Computed values

According to DFT-PBE, C<sub>3</sub>Hf<sub>3</sub>N<sub>8</sub> [No. 44] (remark: doubtful) has a formation energy per atom of -0.07 eV/atom.

According to DFT-PBE, CsCuI3 [P63/mmc] (on the lattice of CsMnI3) has a net magnetic moment μ of 0.00 Bohr magnetons per atom.

At the DFT (LDA) level, Mo3ReS6Se2 [P3m1] (+1.5% shear strain between [1-100] and [11-20]) shows a DOS within ~0.4 eV of E<sub>F</sub> of 0.242 states/eV per atom.

According to SevenNet-l3i5 (machine-learned potential), ordered PtNiGa<sub>1.5</sub>Al<sub>1.5</sub> [No. 6] (biaxial ε<sub>∥</sub> = -1.5%, (001) plane) has an average volume per atom of 15.1 Å3/atom.

At the SevenNet-l3i5 (machine-learned potential) level, LaGe<sub>2</sub>TaO<sub>8</sub> [No. 119] shows a wavenumber of the lowest-lying optical phonon at the Brillouin zone centre (negative if imaginary) of 73.07 cm⁻¹.

According to WC, FeNi2Te4 [Fd-3m] (remark: doubtful: it includes the strain energy of another functional's geometry) has a formation energy per atom of -0.15 eV/atom.

At the DFT-PBE level, GeScSbS<sub>4</sub> [No. 119] (remark: doubtful: the gap is so narrow that the bands may be inverted) shows a directionally averaged hole effective mass (harmonic mean) of 0.080 m_0.

At the DFT-PBE level, inverse Heusler Mn2CoAl [F-43m] (+2.4% biaxial strain in the (001) plane) (remark: doubtful) shows a maximum local spin moment of 2.501 μB.

At the DFT-PBE level, half-Heusler YNiBi (biaxial ε<sub>∥</sub> = -3%, (001) plane) shows an average volume per atom of 21.7 Å3/atom.

According to DFT-PBEsol, Sn2N2S [P63/mmc] has a density of 6.626 g cm⁻³, a lattice parameter a of 3.559 Å and a unit-cell edge length c of 13.59 Å.

According to MACE-MPA-0 (machine-learned potential), ordered KCaAs<sub>0.5</sub>Sb<sub>0.5</sub> [No. 99] has a formation energy per atom of -0.83 eV/atom.

At the PBEsol+D3(BJ) level, anticotunnite sodium monosulfide shows a ΔE relative to Fm-3m of 6.73 meV per atom.

At the DFT-PBE level, HfZrCrN<sub>3</sub> [No. 107] (remark: doubtful: it includes the strain energy of another functional's geometry) shows a formation energy per atom of -1.30 eV/atom.

According to DFT-PBEsol, NaY2CuS4 [Cmcm] has a directionally averaged hole effective mass (harmonic mean) of 0.640 m_0, an isotropic shear modulus μ (Hill approximation) of 32.22 GPa and a Hill-averaged Young's modulus of 81.36 GPa.

According to DFT (LDA), Mo<sub>3</sub>InSe<sub>3</sub> [No. 176] (lattice parameters set to Mo<sub>3</sub>InTe<sub>3</sub> values) has a mean nearest-neighbour (NN) spacing of 2.714 Å and a mean bond length between the Se site and its 4 nearest neighbours of 2.646 Å.

According to DFT-PBE, ordered PdGe<sub>0.375</sub>Si<sub>0.625</sub> [No. 8] has a DOS within ~0.4 eV of E<sub>F</sub> of 0.267 states/eV per atom.

According to r2SCAN+rVV10, MnFe<sub>2</sub>Ni<sub>3</sub> [No. 123] (biaxial ε<sub>∥</sub> = +0.8%, (001) plane) has a net magnetic moment μ of 1.77 Bohr magnetons per atom.

At the DFT-r2SCAN level, lanthanum lutetium oxide [No. 156] shows a directionally averaged hole effective mass (harmonic mean) of 1.252 m_0.

At the DFT-PBE level, ordered MgZr<sub>0.5</sub>Ti<sub>0.5</sub>O<sub>3</sub> [No. 123] (under a pressure of 5 GPa, initially Cmmm) shows a lattice parameter a of 5.545 Å, a unit-cell edge length c of 3.961 Å, a density of 3.868 g cm⁻³, a mean nearest-neighbour (NN) spacing of 2.097 Å and a shortest Ti nearest-neighbor distance of 1.897 Å.

At the PBEsol0 level, CsPbClI<sub>2</sub> [No. 47] shows a calculated min. direct gap of 3.763 eV.

According to DFT-PBE, Heusler VCo<sub>2</sub>Sn has a DOS within ~0.2 eV of E<sub>F</sub> of 0.933 states/eV per atom, an avg. Fermi velocity v<sub>F</sub> of 1.643 10⁵ m/s, a spin polarization near E<sub>F</sub> of 86.47 % and a maximum local spin moment of 1.049 μB.

According to DFT-r2SCAN, ScAl<sub>3</sub>C<sub>3</sub> [No. 194] (under uniaxial strain of +1% in the [0001] direction) has a calculated band gap of 0.35 eV.

At the PET-OMAD-S (machine-learned potential) level, TaVN<sub>2</sub> [No. 44] (under uniaxial strain of -4.5% in the [010] direction) shows an E(ε) − E(0) of 44.48 meV per atom and a σ (uniaxial, tension positive) of -33.52 GPa.

At the SevenNet-l3i5 (machine-learned potential) level, Lu<sub>3</sub>TaO<sub>7</sub> [No. 65] shows an isotropic shear modulus μ (Hill approximation) of 90.65 GPa, a Hill-averaged Young's modulus of 230.3 GPa, a Poisson's ratio (Hill) of 0.270, a v<sub>L</sub> (polycrystal) of 5.509 km/s, a transverse wave speed c<sub>T</sub> in a polycrystalline solid of 3.091 km/s and a θ<sub>D</sub>^el of 435.4 K.

At the DFT-PBE level, ordered InP<sub>0.25</sub>As<sub>0.75</sub> [No. 156] shows a wavenumber of the lowest-lying optical phonon at the Brillouin zone centre (negative if imaginary) of 33.18 cm⁻¹.

At the DFT-r2SCAN level, H<sub>4</sub>CoO<sub>2</sub>Cl<sub>2</sub> [No. 71] (remark: doubtful: the cell's symmetry or starting geometry may have kept it from a lower structure) shows an average volume per atom of 13.2 Å3/atom. In experiments on H4CoO2Cl2 (C2/m), the volume is 12.24 Å³/atom (298 K, diffraction).

According to SevenNet-l3i5 (machine-learned potential), ZrV<sub>3</sub>Si<sub>8</sub> [No. 21] has a formation energy per atom of -0.46 eV/atom.

At the DFT-PBEsol level, bismuth tungsten oxide [No. 41] (under uniaxial strain of +1.6% in the [001] direction) (remark: doubtful) shows an average electron effective mass of 1.86 m_0.

According to rSCAN, SrAl<sub>2</sub>B<sub>2</sub>O<sub>7</sub> [No. 155] has an average volume per atom of 14.0 Å3/atom. Experiment gives it a volume of 13.84 Å³/atom (diffraction).

According to DFT-HSE06, an atomically thin sheet of GeSSe (biaxial in-plane strain ε = -1.5%) (remark: doubtful: the k-mesh, or the interpolation on it, may be too coarse) has an electron affinity χ of 5.46 eV.

At the SevenNet-0+D3(BJ) (machine-learned potential) level, CdSc<sub>2</sub>O<sub>4</sub> [No. 227] (remark: without LO-TO splitting) shows a highest-frequency Γ mode without LO–TO splitting of 635 cm⁻¹.

According to PET-OMAD-S (machine-learned potential), ZrTaSiGe [No. 47] (at 12 GPa) has an average volume per atom of 15.8 Å3/atom.